{"formula": "beta-MnO₂", "sg": "P4₂/mnm", "case": "(001) in-plane biaxial strain of +2.4%", "xc": "DFT (PBEsol)", "density of states at the Fermi level [states/eV per atom]": 0.250, "maximum site-projected spin moment [Bohr magnetons]": 2.146, "E_strain [meV per atom]": 13.84, "⟨σ∥⟩ (tension positive) [GPa]": 9.880, "measured": "unstrained MnO2 (P42/mnm): ordered moment 2.34 μB (for Mn)"}
{"formula": "trigonal ordered TiSe₀.₅Te₁.₅", "sg": "P3m1", "case": "at the lattice parameters of Mo₂SeTe₃", "xc": "PBE+D3(BJ)", "density of states at the Fermi level [states/eV per atom]": 0.818, "stiffness matrix element C11 [GPa]": 21.82, "stiffness matrix element C12 [GPa]": 97.91, "stiffness matrix element C13 [GPa]": 25.80, "stiffness matrix element C33 [GPa]": 76.66, "stiffness matrix element C44 [GPa]": 12.58}
{"formula": "AgAl", "sg": "Pmmn", "case": "+2.4% biaxial strain in the (010) plane, other dimensions held", "xc": "RPBE", "density of states at the Fermi level [states/eV per atom]": 0.275, "E_strain [meV per atom]": 9.690, "⟨σ∥⟩ (tension positive) [GPa]": 3.608}
{"formula": "cubic Si₄Ge₃C", "sg": "P4̄3m", "xc": "MS2", "density of states at the Fermi level [states/eV per atom]": 0.029}
{"formula": "tetragonal Mn₆AuGaC₂ (manganese gold gallium carbide)", "sg": "P4/mmm", "case": "(100) in-plane biaxial strain of +1%", "xc": "WC", "density of states at the Fermi level [states/eV per atom]": 0.836, "spin polarization P close to the Fermi level [%]": -18.53, "maximum site-projected spin moment [Bohr magnetons]": 2.904}
{"formula": "delta-VN", "xc": "WC", "density of states at the Fermi level [states/eV per atom]": 0.922, "average vF [10⁵ m/s]": 4.264}
{"formula": "Zn2AsI", "sg": "P-6m2", "case": "at 2 GPa", "xc": "MS2", "density of states at the Fermi level [states/eV per atom]": 0.188, "average vF [10⁵ m/s]": 6.190}
{"formula": "rhombohedral HgCuTa₂O₆ (mercury copper tantalum oxide)", "sg": "R32", "xc": "SCAN", "density of states at the Fermi level [states/eV per atom]": 0.158}
{"formula": "cubic Al", "sg": "Fm3̄m", "xc": "DFT (PBE)", "density of states at the Fermi level [states/eV per atom]": 0.418, "average vF [10⁵ m/s]": 14.35}
{"formula": "LuZrPtAu3", "sg": "Cm", "xc": "PBE+rVV10L", "density of states at the Fermi level [states/eV per atom]": 0.365}
{"formula": "orthorhombic Ta-Mn compound TaMn", "sg": "Cmmm", "xc": "rSCAN", "density of states at the Fermi level [states/eV per atom]": 1.166, "average vF [10⁵ m/s]": 4.222, "spin polarization P close to the Fermi level [%]": -10.31, "maximum site-projected spin moment [Bohr magnetons]": 2.446}
{"formula": "orthorhombic SrRuO₃ (strontium ruthenium oxide)", "sg": "Cmcm", "case": "P = 20 GPa", "xc": "DFT-LDA", "remark": "doubtful: the k-mesh, or the interpolation on it, may be too coarse", "density of states at the Fermi level [states/eV per atom]": 0.375}